DFT results

Np2Se5 in P42/nmc
functional: r²SCAN+rVV10
maximum magnetic moment on an individual atom: 3.45 Bohr magnetons
modulus of the electron spin polarization P(EF): 84 %

IrPSr in P2₁3
functional: r²SCAN
average volume per atom: 21.3 A^3/atom

Cs₂MnO₆Te in Imm2
functional: r²SCAN+U
formation energy per atom: -1.64 eV atom⁻¹

Sc2InGa in Cmcm
functional: r²SCAN
formation energy per atom: -0.52 eV atom⁻¹

EuF₄Mg in Cmcm
functional: r²SCAN+U, with Eu²⁺ and U = 5 eV
bottom of the unoccupied 4f states (r2SCAN+U): 14.8 eV
position of the highest occupied 4f level (r2SCAN+U): 3.8 eV

FeRh2Se4 in C2/m
functional: r²SCAN
maximum magnetic moment on an individual atom: 3.25 Bohr magnetons
net magnetization: 0.00 T
energy gain of the FM state over the most stable alternative spin configuration: -52 meV per magnetic atom

YSb2O4Cl in P21/c
functional: GGA-PBE
net magnetic moment μ: 0.00 μ_B/atom

HfTaOs6B in P4/mmm
functional: r²SCAN
calculated Eg: 0.00 eV

Co₅P₄Ru₃ in Pm
functional: r²SCAN+rVV10
calculated Eg: 0.00 eV

CsCuO₂ in Cmcm
functional: r²SCAN
shear modulus G: 13 GPa
modulus of elasticity in tension: 35 GPa

Cl₂Pb in P-6
functional: r²SCAN+rVV10
net magnetic moment μ: 0.00 μ_B/atom

CuS₃ScSr in Cmcm
functional: HSE
calculated Eg: 1.87 eV
experiment: band gap 2.24 eV (powder, diffuse reflectance)

RuOsIr2 in R-3
functional: r²SCAN
formation energy per atom: 0.01 eV atom⁻¹

Th(SeO3)2 in C2/c
functional: r²SCAN
net magnetic moment μ: 0.00 μ_B/atom

B₆Cr₂Tb in Immm
functional: GGA-PBE
compression modulus: 236 GPa

TiFe2P in Fm-3m
functional: r²SCAN
density: 7.06 g/cm3
energy relative to the most stable decomposition products: 365 meV/atom
cohesive energy of the solid: 4.72 eV atom⁻¹
Fermi-level density of states: 0.26 per eV per atom